r2SCAN gives HfFeAl5 [P4/mmm] a volume of 16.0 Å³ per atom.
r²SCAN+rVV10 predicts that C4H6NO5Rh [#14] has a volume of 10.1 Å³ per atom.
r2SCAN predicts that Cu3AuS2 [#1] has a volume of 17.5 Å³ per atom.
r²SCAN+rVV10 predicts that K2AgRhBr6 [#164] has a volume of 30.4 Å³ per atom.
r²SCAN+rVV10 gives C11H8N2OPbS [#2] a volume of 11.2 Å³ per atom. Measurements on it find a volume of 11.57 Å³/atom (173 K, diffraction).
r2SCAN predicts that lisitsynite (KSi2BO6) has a volume of 12.2 Å³ per atom. Measurements on it find a volume of 12.23 Å³/atom (diffraction).
r2SCAN gives tetragonal BaPbO3 [I4/mcm] a volume of 15.8 Å³ per atom. As measured, BaPbO3 (C2/m) has a volume of 15.47 Å³/atom (diffraction).
r2SCAN gives ZrPtZn3 [#11] a volume of 15.7 Å³ per atom.